At the PET-OMat-S (machine-learned potential) level, W$_2$TaMo$_3$ (P4mm) shows an atomic volume of 16.3 Å^3/atom.

According to vdW-DF2, ordered MoSe$_{0.5}$Te$_{1.5}$ (Pm) (+3% uniaxial deformation along [100]) has a DOS within ~0.2 eV of E$_F$ of 0.388 states/eV per atom, a total energy per atom referenced to zero strain of 7.158 meV/atom and a uniaxial stress (tension positive) of 2.602 GPa.

According to PBEsol, BaAuIn3 (I4mm) has a bulk modulus B of 53 GPa.

At the r2SCAN level, cadmium metaborate (Cccm) (-0.8% uniaxial deformation along [100]) shows a maximum first-shell B–neighbour separation r$_{max}$ of 1.498 Å and an average transverse strain of 0.139 %.

According to HSE06+D3(BJ), ZnN$_6$ (P2$_1$/c) (+1.5% axial strain along [010] at fixed cross-section) has a computed smallest direct gap of 5.383 eV.

At the PBEsol level, ordered Mg$_{0.25}$Cd$_{0.25}$Hg$_{0.5}$Se (Cm) shows an arithmetic mean of the Voigt and Reuss shear moduli of 14.25 GPa, a Young's modulus (Voigt–Reuss–Hill average) of 39.05 GPa, a Poisson's ratio (Hill) of 0.370, a longitudinal wave speed c$_L$ in a polycrystal of 3.302 km/s, an aggregate shear-wave velocity V$_S$ of 1.500 km/s and a Debye temperature from elastic constants of 165.8 K.

According to SCAN+rVV10, CsAgAsCl6 (C2) (+0.5% uniaxial strain along [001]) (remark: doubtful: the average over energy may be far from the value at the Fermi level itself, and can even change the other way) has a DOS within ~0.2 eV of E$_F$ of 0.581 states/eV per atom.

At the PBEsol level, BeCu2SnSeS3 (P1) (at 20 GPa) shows an atomic volume of 15.4 Å^3/atom.

According to BEEF-vdW, zinc telluride (P6$_4$22) (+2.4% biaxial strain parallel to (11$\bar{2}$0), zero out-of-plane strain) (remark: without LO-TO splitting) has an ω$_{max}$(Γ) of 167 1/cm. Measurements on unstrained ZnTe (zinc blende, F-43m) find a highest zone-centre phonon of 177 cm⁻¹ (single crystal, 300 K, off-resonance Raman).

According to HSE06, lanthanum lutetium oxide (P$\bar{6}$m2) has a computed band gap of 3.15 eV. When LaLuO3 (perovskite, Pnma) is measured, the optical gap is 5.6 eV.

According to PBEsol, BPO4 (F-43m) has an atomic volume of 13.4 Å^3/atom. When BPO4 (P3121) is measured, the volume is 9.48 Å³/atom (diffraction).

According to HISS, Ti$_4$In$_2$CO (P$\bar{3}$m1) has a computed band gap of 0.00 eV.